DFT results

| crystal | symmetry | experimental value | theory | result |
|---|---|---|---|---|
| cubic La-V-Al compound LaV2Al20 | Fd-3m, cubic | Debye temperature 430 K (CeCr2Al20-type cubic, powder, calorimetric, heat capacity) | r2SCAN+rVV10 | longitudinal acoustic velocity (vL) 7.43 km/s; shear wave velocity 4.43 km/s; Debye temperature TD 573 K |
| monoclinic Hg2SO4 | P2/c, monoclinic | formation enthalpy -741.7 kJ/mol, or -1.098 eV/atom (298 K) | PET-MAD (a learned potential that was trained on r2SCAN), at its own relaxed structure and not DFT's | formation energy from the elements -1.0 eV atom⁻¹ |
| monoclinic K2Si2O5 | Cc, monoclinic | - | LAK | lattice constant a 16.344 angstrom; b lattice parameter 11.235 angstrom; unit-cell edge length c 9.920 angstrom; β 116.02 degrees |
| tetragonal AgInTe2 (silver indium telluride) | I-42d, tetragonal | formation enthalpy -123 kJ/mol | DFT (PBE) | formation energy from the elements -0.3 eV atom⁻¹ |